{"compound": "BaS2", "space_group": "Immm, No. 71", "method": "r²SCAN", "V/N [Å³/atom]": 31, "expt.": "BaS2 (C2/c): volume 29.04 Å³/atom (diffraction)"}